Calculated properties

formula; space group; system; method; result; lab value
cubic PSN; Fm-3m, No. 225; -; DFT-PBEsol; "density 8.114 g/cm³; mean distance to the nearest neighbour 2.164 Å; lattice constant a 8.096 Å; mean distance from the Sc site to its 6 nearest neighbours 2.070 Å"; -
Ga3AlN4; P-43m, No. 215; biaxially strained by +0.8% in the (001) plane; DFT-PBEsol; "density 5.407 g/cm³; mean distance to the nearest neighbour 1.919 Å; shortest distance from N to its first shell of neighbours 1.900 Å; longest distance from N to its first shell of neighbours 1.952 Å; strain normal to the (001) plane -0.883 %"; -
Pb2RuSnO6; I4/m; -; DFT-PBE; "density 9.048 g/cm³; mean distance to the nearest neighbour 2.143 Å; lattice constant a 5.686 Å; lattice constant c 8.290 Å; mean distance from the Pb site to its 8 nearest neighbours 2.721 Å"; -
LuTe (lutetium monotelluride); P63/mmc, No. 194; -; DFT-PBEsol; "density 9.536 g/cm³; mean distance to the nearest neighbour 2.993 Å; lattice constant a 3.992 Å; lattice constant c 7.634 Å; shortest distance from Lu to another atom 2.993 Å"; -
matlockite-type bismuth(III) oxychloride; -; -; PBE+D3(BJ); "density 7.706 g/cm³; mean distance to the nearest neighbour 2.579 Å; lattice constant a 3.913 Å; lattice constant c 7.331 Å; mean distance from the Cl site to its 17 nearest neighbours 3.431 Å"; density 7.752 g/cm³ (bismoclite, from X-ray cell), a = 3.883, c = 7.347 Å (tetragonal)
MgPdF4; Cmmm, No. 65; -; DFT-PBE; "density 4.409 g/cm³; mean distance to the nearest neighbour 2.058 Å; lattice constant a 6.759 Å; lattice constant b 6.809 Å; lattice constant c 3.384 Å; mean distance from the Pd site to its 6 nearest neighbours 2.182 Å"; -
tetragonal strontium magnesium tungstate; -; -; DFT-PBEsol; "density 6.477 g/cm³; mean distance to the nearest neighbour 2.067 Å; lattice constant a 5.554 Å; lattice constant c 7.969 Å; shortest distance from W to another atom 1.919 Å"; a = 5.588, c = 7.945 Å (295 K, powder diffraction)
Li2TaSbO6; R-3; -; DFT-PBEsol; "density 6.535 g/cm³; mean distance to the nearest neighbour 1.963 Å; lattice constant a 5.165 Å; lattice constant c 13.62 Å; mean distance from the Sb site to its 6 nearest neighbours 1.989 Å"; -
Cd2SeTe; P-6m2, No. 187; -; DFT-PBE; "density 6.730 g/cm³; mean distance to the nearest neighbour 2.959 Å; lattice constant a 4.202 Å; lattice constant c 6.960 Å; mean distance from the Cd site to its 7 nearest neighbours 3.030 Å"; -
TiWCS; P-6m2, No. 187; -; DFT-PBEsol; "density 9.283 g/cm³; mean distance to the nearest neighbour 2.226 Å; lattice constant a 3.168 Å; lattice constant c 11.36 Å; mean distance from the C site to its 6 nearest neighbours 2.124 Å"; -
Pb2MgMoO6; Fm-3m; -; DFT-PBE; "density 8.111 g/cm³; mean distance to the nearest neighbour 2.126 Å; lattice constant a 8.023 Å; shortest distance from Pb to another atom 2.838 Å"; -
PbHgSeTe; R3m, No. 160; -; DFT-PBEsol; "density 9.195 g/cm³; mean distance to the nearest neighbour 2.967 Å; lattice constant a 4.311 Å; lattice constant c 20.68 Å; mean distance from the Hg site to its 6 nearest neighbours 2.962 Å"; -
chalcopyrite CuInS2; I-42d; -; DFT-PBEsol; "density 4.851 g/cm³; mean distance to the nearest neighbour 2.333 Å; lattice constant a 5.483 Å; lattice constant c 11.05 Å; mean distance from the In site to its 4 nearest neighbours 2.488 Å"; density 4.75 g/cm³ (chalcopyrite), a = 5.52, c = 11.06 Å (chalcopyrite)
HgCdSSe; P3m1, No. 156; -; DFT-PBEsol; "density 6.545 g/cm³; mean distance to the nearest neighbour 2.564 Å; lattice constant a 4.239 Å; lattice constant c 6.913 Å; mean distance from the Cd site to its 4 nearest neighbours 2.597 Å"; -
Ga2SbAs; C2/m, No. 12; -; DFT-PBEsol; "density 5.402 g/cm³; mean distance to the nearest neighbour 2.503 Å; lattice constant a 13.94 Å; lattice constant b 4.171 Å; lattice constant c 7.218 Å; β of the conventional cell 100.0 °"; -
Cr2CN; R-3m, No. 166; opposite spins on successive (11-20) layers; DFT-PBEsol; "density 6.480 g/cm³; mean distance to the nearest neighbour 1.996 Å"; -
RuAl; P-6m2; -; DFT-PBEsol; "density 7.749 g/cm³; mean distance to the nearest neighbour 2.546 Å; lattice constant a 2.859 Å; lattice constant c 3.875 Å; mean distance from the Al site to its 12 nearest neighbours 2.702 Å"; RuAl (CsCl type (B2), Pm-3m): density 7.87 g/cm³ (theoretical density)
GeReS2Se2; P3m1, No. 156; -; rev-vdW-DF2; "density 6.561 g/cm³; mean distance to the nearest neighbour 2.464 Å; lattice constant a 3.476 Å; lattice constant c 11.63 Å; mean distance from the Ge site to its 6 nearest neighbours 2.489 Å"; -
Mn2GaAl2Pb; P4mm, No. 99; -; DFT-PBE; "density 7.180 g/cm³; mean distance to the nearest neighbour 2.611 Å; lattice constant a 4.023 Å; lattice constant c 6.297 Å; mean distance from the Pb site to its 9 nearest neighbours 2.844 Å"; -
rock salt tin monoarsenide; -; -; DFT-PBE; "density 6.601 g/cm³; mean distance to the nearest neighbour 2.899 Å; lattice constant a 5.797 Å; mean distance from the As site to its 6 nearest neighbours 2.899 Å"; a = 5.681 Å (NaCl type)
elemental silicon-XII; -; -; DFT-PBE; "density 2.561 g/cm³; mean distance to the nearest neighbour 2.365 Å; lattice constant a 9.445 Å; lattice constant c 5.656 Å; shortest distance from Si to another atom 2.360 Å"; Si (α): density 2.33 g/cm³ (298 K)
IrAsS; Pmn21, No. 31; -; DFT (LDA); "density 10.03 g/cm³; mean distance to the nearest neighbour 2.348 Å; lattice constant a 3.694 Å; lattice constant b 4.649 Å; lattice constant c 5.768 Å; mean distance from the As site to its 4 nearest neighbours 2.395 Å"; IrAsS (pyrite-type derivative): density 10.23 g/cm³ (298 K, X-ray density)
Pb3Ru2O7; I4/mmm; -; DFT-PBEsol; "density 9.893 g/cm³; mean distance to the nearest neighbour 2.113 Å; lattice constant a 3.862 Å; lattice constant c 21.06 Å; mean distance from the Pb site to its first shell of neighbours 2.737 Å"; -
GaAlO3; Pnma, No. 62; -; DFT-PBEsol; "density 5.424 g/cm³; mean distance to the nearest neighbour 1.893 Å; lattice constant a 4.965 Å; lattice constant b 7.336 Å; lattice constant c 4.865 Å; shortest distance from Ga to another atom 1.909 Å"; -